{"compound": "YZnGa", "space_group": "P6_3/mmc, hexagonal", "method": "DFT-r2SCAN", "a-axis length [angstrom]": 4.349, "c-axis lattice parameter [angstrom]": 7.359}
{"compound": "rock-salt phase of GaN containing 2.08 at.% Be (cation basis) and 2.08 at.% O (anion basis)", "system": "σ = 0, single SQS configuration, Ga47BeN47O", "method": "DFT-r2SCAN", "remark": "not checked against measurements", "a-axis lattice parameter [angstrom]": 4.216}
{"compound": "wurtzite Al0.67Sc0.33N with B on 8.33% of the cation sites", "system": "(0001) film at -1% biaxial strain, one quasi-random Al28Sc16B4N48 cell", "method": "DFT (LDA)", "remark": "not checked against measurements", "a-axis lattice parameter [angstrom]": 3.197, "c-axis lattice parameter [angstrom]": 4.905}
{"compound": "rock-salt Al0.75Sc0.25N doped with 8.33 at.% Gd (cation basis)", "system": "σ = 0, single SQS configuration, Al32Sc12Gd4N48", "method": "DFT (LDA)", "remark": "not checked against measurements", "a-axis lattice parameter [angstrom]": 4.235}
{"compound": "wurtzite Al0.75Sc0.25N with Ca on 18.8% of the cation sites and compensating vacancies on 6.25% of the N sites", "system": "stress-free, one quasi-random Al27Sc12Ca9N45 cell", "method": "DFT-HSE06", "remark": "not checked against measurements", "a-axis lattice parameter [angstrom]": 3.499, "c-axis lattice parameter [angstrom]": 4.560}
{"compound": "L12 scandium trialuminide", "method": "DFT-r2SCAN", "a-axis length [angstrom]": 4.087, "experiment": "a = 4.1 Å (Cu3Au type)"}
{"compound": "perovskite SrTiO3 with 1 Ti vacancy and 2 O vacancies in 4 formula units", "system": "lowest arrangement found, stress-free, space group P1, pseudocubic axes a ≤ b ≤ c", "method": "r2SCAN+rVV10", "remark": "not checked against measurements", "cell length a [angstrom]": 3.824, "lattice parameter b [angstrom]": 3.866, "c-axis lattice constant [angstrom]": 4.044, "volume per f.u. [Å³]": 59.66, "mean octahedron–anion–octahedron bond angle [deg]": 166.6, "maximum deviation from 90° of the angles between lattice vectors [deg]": 3.8}
{"compound": "rutile-type TiO2 with 1 substitutional Ca on the Ti sublattice and 1 vacancy on the O sublattice per 16-formula-unit cell", "system": "lowest arrangement found, stress-free, space group Fmm2, the ideal rutile cell's axes a ≤ b", "method": "r2SCAN+rVV10", "remark": "not checked against measurements; the rutile cell can't hold a distortion that may lower it", "cell length a [angstrom]": 4.611, "lattice parameter b [angstrom]": 4.611, "c-axis lattice constant [angstrom]": 3.009, "volume per f.u. [Å³]": 31.98, "maximum deviation from 90° of the angles between lattice vectors [deg]": 1.6}
{"compound": "rock-salt zirconium monophosphide", "method": "DFT-PBEsol", "a-axis length [angstrom]": 5.235, "experiment": "a = 5.263 Å (α, NaCl type)"}
{"compound": "wurtzite Al0.67Sc0.33N co-doped with Mg (4.17% of cation sites) and Hf (4.17% of cation sites)", "system": "σ = 0, single SQS configuration, Al28Sc16Hf2Mg2N48", "method": "DFT-PBEsol", "remark": "not checked against measurements", "a-axis lattice parameter [angstrom]": 3.307, "c-axis lattice parameter [angstrom]": 4.961}
{"compound": "wurtzite Al0.75Sc0.25N co-doped with Zn (8.33% of cation sites) and Zr (8.33% of cation sites)", "system": "σ = 0, single SQS configuration, Al28Sc12Zr4Zn4N48", "method": "DFT-PBEsol", "remark": "not checked against measurements", "a-axis lattice parameter [angstrom]": 3.293, "c-axis lattice parameter [angstrom]": 4.993}
{"compound": "wurtzite BeO", "space_group": "P63mc", "method": "DFT-PBEsol", "a-axis length [angstrom]": 2.694, "c-axis lattice parameter [angstrom]": 4.376, "experiment": "a = 2.695, c = 4.39 Å (wurtzite)"}
{"compound": "rutile-type TiO2 with 1 Al and 1 Ta substituted on the Ti sublattice per 8-formula-unit cell", "system": "most stable candidate in the search, +2% biaxially strained (001) layer with Cm symmetry, rutile prototype axes with b ≥ a", "method": "r2SCAN+rVV10", "remark": "not checked against measurements", "cell length a [angstrom]": 4.672, "lattice parameter b [angstrom]": 4.672, "c-axis lattice constant [angstrom]": 2.925, "volume per f.u. [Å³]": 31.92, "maximum deviation from 90° of the angles between lattice vectors [deg]": 0.3}
{"compound": "tetragonal TaRu", "method": "DFT-r2SCAN", "remark": "the lattice has imaginary phonons at 295 K in one or more functionals", "a-axis length [angstrom]": 3.044, "c-axis lattice parameter [angstrom]": 3.395, "experiment": "a = 3.053, c = 3.389 Å (diffraction)"}
{"compound": "Cd3In", "space_group": "Pm-3m, cubic", "method": "DFT-PBEsol", "remark": "the lattice has imaginary phonons at 295 K in one or more functionals", "a-axis length [angstrom]": 4.450}
{"compound": "wurtzite AlN co-doped with Be (12.5% of cation sites) and Ge (12.5% of cation sites)", "system": "σ = 0, single SQS configuration, Al36Be6Ge6N48", "method": "DFT-PBEsol", "remark": "not checked against measurements", "a-axis lattice parameter [angstrom]": 3.084, "c-axis lattice parameter [angstrom]": 4.952}
{"compound": "rutile TiO2/GeO2 (110) superlattice", "system": "3 and 1 cation planes in turn, stress-free, space group Pmmm, the ideal rutile cell's axes a ≤ b", "method": "DFT-PBEsol", "remark": "not checked against measurements", "cell length a [angstrom]": 4.560, "lattice parameter b [angstrom]": 4.560, "c-axis lattice constant [angstrom]": 2.921, "volume per f.u. [Å³]": 30.37}
{"compound": "lutetium- and fluorine-doped TiO2 anatase (1 Lu in place of titanium and 1 F in place of oxygen in 8 formula units)", "system": "lowest arrangement found, stress-free, space group Cmm2, the ideal anatase cell's axes a ≤ b", "method": "DFT-PBEsol", "remark": "not checked against measurements", "cell length a [angstrom]": 3.777, "lattice parameter b [angstrom]": 3.819, "c-axis lattice constant [angstrom]": 9.895, "volume per f.u. [Å³]": 35.69}
{"compound": "Y,Nb-codoped polar orthorhombic ZrO2 (Pca2₁) with 12.5% Y and 12.5% Nb on the cation sites", "system": "σ = 0, single SQS configuration, Zr24Y4Nb4O64", "method": "DFT (LDA)", "remark": "not checked against measurements", "a-axis lattice parameter [angstrom]": 5.220, "lattice constant b [angstrom]": 5.029, "c-axis lattice parameter [angstrom]": 5.048}
{"compound": "C49 zirconium disilicide", "method": "DFT-r2SCAN", "a-axis length [angstrom]": 3.688, "lattice parameter b [angstrom]": 14.8653, "c-axis lattice parameter [angstrom]": 3.6664, "experiment": "a = 3.698, b = 14.761, c = 3.665 Å (X-ray powder diffraction, on the paper's own axes)"}
{"compound": "Sc,V-codoped polar orthorhombic ZrO2 (Pca2₁) with 9.38% Sc and 9.38% V on the cation sites", "system": "σ = 0, single SQS configuration, Zr26Sc3V3O64", "method": "DFT-HSE06", "remark": "not checked against measurements", "a-axis lattice parameter [angstrom]": 5.305, "lattice constant b [angstrom]": 5.023, "c-axis lattice parameter [angstrom]": 5.072}
{"compound": "rutile TiO2 with 1 Hf for Ti in 8 formula units", "system": "(110) film clamped to the lattice of RuO2, space group Cm, the ideal rutile cell's axes a ≤ b", "method": "r2SCAN+rVV10", "remark": "not checked against measurements; for one orientation of the dopants; its symmetry isn't settled", "cell length a [angstrom]": 4.520, "lattice parameter b [angstrom]": 4.520, "c-axis lattice constant [angstrom]": 3.106, "volume per f.u. [Å³]": 31.73, "maximum deviation from 90° of the angles between lattice vectors [deg]": 0.9}
{"compound": "wurtzite Al0.75Sc0.25N co-doped with Mg (8.33% of cation sites) and Si (8.33% of cation sites)", "system": "σ = 0, single SQS configuration, Al28Sc12Si4Mg4N48", "method": "DFT (LDA)", "remark": "not checked against measurements", "a-axis lattice parameter [angstrom]": 3.212, "c-axis lattice parameter [angstrom]": 4.929}
{"compound": "Y,Nb-codoped polar orthorhombic HfO2 (Pca2₁) with 6.25% Y and 6.25% Nb on the cation sites", "system": "σ = 0, single SQS configuration, Hf28Y2Nb2O64", "method": "DFT (LDA)", "remark": "not checked against measurements", "a-axis lattice parameter [angstrom]": 5.189, "lattice constant b [angstrom]": 4.989, "c-axis lattice parameter [angstrom]": 5.009}